Q: What does optB88-vdW give for Sr₂NiTaO₆ in Fm3̄m (ferromagnetically ordered)?
A: The volume is 12.2 Å³/atom.

Q: What does PET-OMat-S (machine-learned potential) give for SnGe₂C₃Si₂ in P1 ((001) biaxial strain, ε = +2.4%)?
A: The volume is 15.0 Å³/atom.

Q: What does r2SCAN give for TiRh₄Zn₂Ge in P4/mmm ((001) biaxial strain, ε = +1%)?
A: The volume is 13.7 Å³/atom.

Q: What does r²SCAN+D3(BJ) give for GaAlNBi in Pmn2₁?
A: The volume is 19.7 Å³/atom.

Q: What does AM05 give for LaScAl2O6 in P4/mmm?
A: The volume is 10.1 Å³/atom.

Task: estimate the PET-OMat-S (machine-learned potential) result for PbSrPBr in R3m.
Answer: volume 32.6 Å³/atom

Q: What does MACE-MPA-0 (machine-learned potential) give for ordered BaZr₀.₅Ti₀.₅O₃ in P4/mmm?
A: The volume is 14.3 Å³/atom.

Task: estimate the HSE06+D3 result for β-indium monoselenide in P6₃/mmc (P = 0.5 GPa).
Answer: volume 29.5 Å³/atom

Task: estimate the PET-OMat-S (machine-learned potential) result for Ta₂Zn₃Al₃ in Pmmm.
Answer: volume 15.5 Å³/atom

Q: What does r2SCAN give for FrCsNaSb in P3̄m1?
A: The volume is 47.5 Å³/atom.

Q: What does r²SCAN+D3(BJ) give for Sb₂AsS₂ in C2/m?
A: The volume is 24.4 Å³/atom.
Experimentally, it has a volume of 24.04 Å³/atom (diffraction).

Q: What does HSE06 give for ZrTi₂Pt₂NiGe₃ in P1 (P1 ordered phase, 56% dissimilar pairs)?
A: The volume is 17.2 Å³/atom.

Q: What does PBEsol give for RbK₂Cu₃P₂ in R3̄m (+1.5% [112̄0] uniaxial strain)?
A: The volume is 23.1 Å³/atom.

Task: estimate the r2SCAN result for CsBS₂ in Immm.
Answer: volume 26.4 Å³/atom

Task: estimate the r2SCAN result for ZnIn₂SnSb₄ in Pmm2.
Answer: volume 33.5 Å³/atom

Task: estimate the HSE06+D3(BJ) result for KSbBr₄ in C2/m.
Answer: volume 33.3 Å³/atom

Task: estimate the HSE06 result for CsTlF₂ in Amm2.
Answer: volume 26.9 Å³/atom

Q: What does HSE06 give for BaAg2SnSe2Te2 in Fmm2?
A: The volume is 31.5 Å³/atom.

Q: What does PBEsol give for Sc₂C₃N₆ in R3̄c (P = 2.5 GPa)?
A: The volume is 13.0 Å³/atom.

Q: What does r2SCAN give for Pb₃Sn₂SSe₄ in R3m?
A: The volume is 28.0 Å³/atom.

Q: What does r2SCAN give for ScHf₃C₂Te₂ in P3m1?
A: The volume is 17.7 Å³/atom.

Task: estimate the MACE-MPA-0 (machine-learned potential) result for UPd2Ge2 in I4/mmm.
Answer: volume 18.4 Å³/atom

Task: estimate the MACE-MPA-0 (machine-learned potential) result for ZnCuHf2O6 in R3.
Answer: volume 11.8 Å³/atom

Q: What does r2SCAN give for MgV₅O₁₂ in C2 (+1% [100] uniaxial strain)?
A: The volume is 13.3 Å³/atom.

Q: What does r2SCAN give for UCuAs2 in P4/nmm?
A: The volume is 19.0 Å³/atom.

Task: estimate the MACE-MPA-0 (machine-learned potential) result for In₂SnS₄ in Cmcm.
Answer: volume 22.8 Å³/atom

Task: estimate the r2SCAN result for Nb₂MoRu in Fm3̄m.
Answer: volume 16.2 Å³/atom

Task: estimate the SevenNet-0 (machine-learned potential) result for AsInPbCl₆ in P312.
Answer: volume 33.3 Å³/atom

Task: estimate the PBEsol result for Cr₄Ru in I4/m ((100) biaxial strain, ε = -3%).
Answer: volume 11.3 Å³/atom

Q: What does r²SCAN+rVV10 give for boron monoselenide in Fmm2?
A: The volume is 16.5 Å³/atom.

Task: estimate the PBEsol result for antiperovskite Ti₃AlN.
Answer: volume 13.7 Å³/atom

Task: estimate the rVV10 result for C₂₂H₁₈O₂ in P1̄ (P = 4 GPa).
Answer: volume 7.6 Å³/atom
In the lab, C22H18O2 (P-1) at ambient pressure shows a volume of 9.35 Å³/atom (100 K, diffraction).